DFT results

## tetragonal Fe₆CoMn₂Ni₃ (P4mm, No. 99)
MGGAC results
net magnetic moment μ: 2.2 Bohr magnetons per atom

## tetragonal CuC₄N₆ (P4₂/mnm, No. 136), in the unit cell of MnC₄N₆
SCAN+rVV10 results
net magnetic moment μ: 0.1 Bohr magnetons per atom

## orthorhombic V₂TiWS₈ (Pmm2, No. 25)
v2-sregTM results
net magnetic moment μ: 0.1 Bohr magnetons per atom

## rhombohedral Ca₂Co₃Cd (R-3m, No. 166), ferromagnetic alignment
LDA (VWN) results
net magnetic moment μ: 0.5 Bohr magnetons per atom

## TlInMnSnI6 (R3)
TASK results
net magnetic moment μ: 0.5 Bohr magnetons per atom

## monoclinic Mn₃AlTe₆ (Pm, No. 6), at 1.5 GPa
v2-sregTM results
net magnetic moment μ: 1.0 Bohr magnetons per atom

## monoclinic TiMnTe₄ (C2/m, No. 12)
r²SCAN+SOC results
net magnetic moment μ: 0.6 Bohr magnetons per atom

## AlCo3 (Pm-3m), +3% biaxial strain in the (001) plane
HLE17 results
net magnetic moment μ: 1.0 Bohr magnetons per atom

## tetragonal MnN (I4/mmm, No. 139), ε_biax = +2% in the (001) plane, all other strains zero
PBEsol results
net magnetic moment μ: 0.0 Bohr magnetons per atom

## rhombohedral PdNi₆ (R-3m, No. 166), in the unit cell of FeNi₆
PBEsol results
net magnetic moment μ: 0.6 Bohr magnetons per atom

## tetragonal Mn₄CoPtNi₄ (P4/m, No. 83)
LDA results
remark: not the ground state
net magnetic moment μ: 1.4 Bohr magnetons per atom

## rhombohedral RuPt₂AgAu₄ (R-3m, No. 166)
GAM results
net magnetic moment μ: 0.3 Bohr magnetons per atom

## tetragonal MgCoFe₂B (P4/mmm, No. 123)
PBEsol results
net magnetic moment μ: 0.8 Bohr magnetons per atom

## rhombohedral Hf₃V₂O₁₀ (R-3m, No. 166)
r2SCAN results
net magnetic moment μ: 0.1 Bohr magnetons per atom

## rhombohedral KFeSe₃ (R-3m, No. 166)
HSE06 results
net magnetic moment μ: 0.0 Bohr magnetons per atom

## tetragonal Mn₈Co₁₀NiPd (I4/mmm, No. 139), ε_biax = +2.4% in the (001) plane, all other strains zero
r2SCAN results
net magnetic moment μ: 1.9 Bohr magnetons per atom

## Pd2MnGa (Fm-3m), at 5 GPa
r2SCAN results
net magnetic moment μ: 1.1 Bohr magnetons per atom

## cubic CuTi (Pm-3m, No. 221), in the unit cell of CuZr
WC results
remark: doubtful
net magnetic moment μ: 0.5 Bohr magnetons per atom

## CuAgIrBr6 (R3), +2.4% biaxial strain in the (0001) plane
r²SCAN+D3(BJ)-ATM results
remark: doubtful: the smearing may have much effect on the result
net magnetic moment μ: 0.1 Bohr magnetons per atom

## tetragonal PrRhSi (P4/nmm, No. 129), in the unit cell of PrCoSi
PBEsol+U results
net magnetic moment μ: 0.7 Bohr magnetons per atom

## tetragonal MnSb₂O₆ (P4₂/mnm, No. 136)
r2SCAN results
remark: not the ground state
net magnetic moment μ: 0.5 Bohr magnetons per atom
experiment: MnSb2O6 (trigonal chiral layered, P321): saturation moment per atom = 0.5444 μB (powder, in a saturating field, 2.4 K, pulsed-field magnetisation)

## BaCeMn2O6 (P4/mmm)
HSE06 results
net magnetic moment μ: 0.8 Bohr magnetons per atom

## tetragonal CrN (I4/mmm, No. 139), uniaxial strain ε = -1% along [100]
PBEsol results
net magnetic moment μ: 0.0 Bohr magnetons per atom

## Mo3Pt3Co2 (Pmm2), +3% shear strain between [001] and [100]
rMS-RPBEl results
net magnetic moment μ: 0.4 Bohr magnetons per atom